Formula	Symmetry	Case	expt.	Method	Result
ordered Si₀.₅Ge₀.₂₅Sn₀.₂₅	#42	-	-	PBEsol on HSE06 bands+SOC	300 K hole mobility μp, avg. over crystal directions 2729 cm²/(V s)
B₃N₂P	#119	-	-	vdW-DF3-opt1	electron effective mass 0.43 m0
AlB₄P₄Sb	#82	-	-	DFT (PBEsol)	low-frequency dielectric constant 11.5
Al₃PAsSb	#156	biaxially strained by +1.6% in the (112̄0) plane	-	AM05	calculated smallest direct gap 0.422 eV
Sr₃Ba₃SSe₃Te₂	#8	-	-	HSE06 hybrid DFT	calculated bandgap 2.53 eV
PtPdPb	C2/m	-	-	optPBE-vdW	near-Fermi-level density of states (DOS, window half-width ≈ 0.2 eV) 0.377 states/eV per atom
Ta5VC3	P3m1	-	-	r2SCAN meta-GGA	phonon-induced electrical resistivity parallel to the basal plane at 300 K 22.34 μΩ·cm; phonon-limited resistivity along the c axis at 300 K 21.25 μΩ·cm; e-ph coupling constant 0.218; conduction-electron mean free path at 300 K 13.70 nm
PbMgS₂	#12	-	-	DFT (PBEsol)	hole effective mass mh* harmonically averaged over directions 0.622 m0; shear modulus (VRH average) 35.20 GPa; modulus of elasticity (Hill average) 89.45 GPa; Poisson's ratio νH in the Hill approximation 0.271; polycrystalline P-wave velocity 4.440 km/s
Mn2Al	Fmmm	-	-	rev-vdW-DF2	near-Fermi-level density of states (DOS, window half-width ≈ 0.4 eV) 0.847 states/eV per atom
Ta6Cu3Ag	Amm2	-	-	PET-OMAD-S (machine-learned potential)	E_form 0.08 eV atom⁻¹
TaS	P63/mmc	-	-	BLYP	lowest Γ-point phonon frequency excluding acoustic modes (imaginary reported as negative) 87.83 cm^-1
PdMoV₂	#123	-	-	HSE06 hybrid DFT	calculated bandgap 0.00 eV
MgZn3O4	I-42m	+1% uniaxial strain along [100]	Mg0.25Zn0.75O (alloy, wurtzite, P63mc): band gap = 3.8 eV (film, 300 K, optical absorption)	MS2	calculated bandgap 1.36 eV
Ta (tantalum)	#229	biaxially strained by -1% in the (111) plane	unstrained Ta (Im-3m): plasma energy = 6.2 eV	DFT-LDA	near-Fermi-level density of states (DOS, window half-width ≈ 0.2 eV) 1.381 states/eV per atom; mean Fermi speed 5.892 10⁵ m/s; directionally averaged bare plasma frequency 9.041 eV; basal-plane Drude plasma energy ħω_p 9.039 eV; Drude plasma energy ħω_p along the c axis 9.046 eV; ⟨ρλ⟩ (orientational average) 4.128 10⁻¹⁶ Ω m²
ordered In₀.₄Al₀.₆As	#119	at 1 gigapascals	-	HSE06 hybrid DFT	lowest Γ-point phonon frequency excluding acoustic modes (imaginary reported as negative) 50.85 cm^-1
B₃NP₂	#44	-	-	r2SCAN meta-GGA	calculated bandgap 0.90 eV
CaHfO₃ (calcium hafnate)	#161	-	-	DFT-LDA	lowest Γ-point phonon frequency excluding acoustic modes (imaginary reported as negative) 165.4 cm^-1
Sn₂RhRuBa₂	#115	-	-	DFT (PBEsol)	V/N 27.8 A^3/atom
Ta₂TiCN₂	#156	-	-	optB86b-vdW	net magnetic moment μ 0.10 Bohr magnetons per atom
SnSiGe2	R3m	-	-	DFT (PBEsol)	near-Fermi-level density of states (DOS, window half-width ≈ 0.2 eV) 0.057 states/eV per atom
baddeleyite-type titanium dioxide	#14	-	-	HSE06 hybrid DFT	lowest Γ-point phonon frequency excluding acoustic modes (imaginary reported as negative) 135.4 cm^-1
AlAuS₂	#72	-	-	PET-OMat-S+D3(BJ) (machine-learned potential)	lowest Γ-point phonon frequency excluding acoustic modes (imaginary reported as negative) 48.81 cm^-1; lattice thermal conductivity at 300 K, averaged over x, y and z 7.127 W/(m K); directionally averaged lattice thermal conductivity at 300 K without isotope scattering 7.179 W/(m K)
AlInBP₃	#156	cell parameters taken from InAlBAs₃	-	HSE06 hybrid DFT	calculated bandgap 0.69 eV
Ti₂HfS₆	#12	-	-	r2SCAN+D3(BJ)	E_form -1.68 eV atom⁻¹